TM run on zirconium monosulfide (space group P4/nmm), +1.6% biaxial strain in the (110) plane finished: cell volume per atom = 18.2 A^3/atom [experiment: unstrained ZrS (P4/nmm): volume 19.88 Å³/atom (diffraction)]
CHGNet 0.3.0 (machine-learned potential) run on rock-salt indium(III) phosphide, +1% biaxial strain in the (110) plane finished: cell volume per atom = 21.3 A^3/atom [experiment: unstrained InP (F-43m): volume 25.03 Å³/atom (diffraction)]
MACE-MPA-0 (machine-learned potential) run on Cd2 Ge1 S4 (space group I-42m) finished: ΔE_f = -0.51 eV/atom
GGA-PBEsol run on Bi3O4I (space group P4/mmm) finished: bulk modulus B_0 = 67 GPa
GGA-PBEsol run on Ba1 Ca1 O4 Sn1 (space group Cmcm) finished: ΔE_f = -2.40 eV/atom
TM run on Hg1 Mn3 Te4 (space group Pm) (remark: not the ground state) finished: DOS within ~0.2 eV of E_F = 0.065 states/eV per atom, spin polarization ratio near the Fermi energy = -20.57 %, highest spin moment of any atom = 4.386 Bohr magnetons
AK13 run on tetragonal lead titanium oxide, +3.6% shear strain between [100] and [001] finished: calculated E_g = 2.30 eV
BEEF-vdW run on Ba2NF (space group R-3m), at 6 GPa finished: cell volume per atom = 21.5 A^3/atom
SevenNet-0 (machine-learned potential) run on Ir1 Ni1 Sn1 Ti1 (space group I-4m2) (remark: without LO-TO splitting) finished: maximum zone-center phonon frequency (no LO-TO splitting) = 188 1/cm
r²SCAN run on tetragonal rutile vanadium dioxide, +1% uniaxial strain along [110] finished: magnetization M = 0.33 Bohr magnetons per atom
GGA-PBEsol run on Ag2 Se2 Sr1 (space group I4/mmm) finished: bulk modulus B_0 = 61 GPa
PBEsol+D3(BJ) run on Al4 As1 N3 (space group Pmm2) finished: ΔE_f = -1.05 eV/atom
LDA run on In1 Mn1 (space group P4/mmm) finished: cell volume per atom = 15.5 A^3/atom
GGA-PBEsol run on Al4 As1 P1 Sb2 (space group R3m) finished: elastic constant C13 = 34.60 GPa, elastic constant C33 = 126.4 GPa, elastic constant C44 = 29.33 GPa, polycrystalline Poisson's ratio ν (Hill average) = 0.273, Vickers hardness H_V from an empirical formula = 5.121 GPa, longitudinal wave velocity of the polycrystalline aggregate = 5.373 km s⁻¹
r²SCAN run on Ba4 Br1 H1 N2 (space group R-3m) finished: a-axis length = 4.076 Å, c-axis lattice parameter = 44.45 Å, density = 5.127 g/cc, nearest-neighbor distance averaged over all atoms = 2.895 Å
r²SCAN run on Co2 Fe1 Pd1 (space group P4mm) (remark: doubtful: it relaxed to a cell whose proportions differ from the given one's by over 8%) finished: elastic constant C12 = 97.18 GPa, elastic constant C13 = 179.4 GPa, elastic constant C33 = 236.9 GPa, elastic constant C44 = 100.5 GPa, highest spin moment of any atom = 3.195 Bohr magnetons, polycrystalline Poisson's ratio ν (Hill average) = 0.341
GGA-PBEsol run on hexagonal gallium sesquisulfide, +2% biaxial strain in the (11-20) plane, other dimensions held (remark: doubtful) finished: nearest-neighbor distance averaged over all atoms = 2.257 Å, d_min(Ga–first shell) = 2.208 Å
GGA-PBEsol run on Ni1 Pd2 (space group I4/mmm), +1% uniaxial strain along [001] finished: DOS within ~0.2 eV of E_F = 1.539 states/eV per atom, average Fermi velocity = 2.889 10⁵ m/s, spin polarization ratio near the Fermi energy = -69.35 %, highest spin moment of any atom = 0.867 Bohr magnetons, strain energy = 0.439 meV per atom, uniaxial normal stress (compression negative) = 1.049 GPa
DD-r2SCANH run on Mg1 O8 Sc4 Zn1 (space group R3m) finished: calculated direct gap E_g,dir = 6.904 eV
GGA-PBEsol run on Lu1 Mg1 N1 O1 (space group Pmma) finished: ΔE_f = -2.17 eV/atom
rVV10 run on As1 Br4 Cd4 Sb3 (space group Cm) (remark: doubtful: the gap is so narrow that the bands may be inverted) finished: average electron effective mass = 0.15 mₑ
r²SCAN run on Al1 As1 Ga2 Se3 (space group Cm) finished: ΔE_f = -0.72 eV/atom
TPSS run on molybdenum mononitride (space group P63/mmc), at 4.5 GPa finished: DOS within ~0.2 eV of E_F = 0.376 states/eV per atom
PET-OMAD-S (machine-learned potential) run on GeS2 (space group Fdd2), -1.6% uniaxial strain along [010] finished: cell volume per atom = 27.0 A^3/atom [experiment: unstrained GeS2 (Fdd2): volume 24.82 Å³/atom (diffraction)]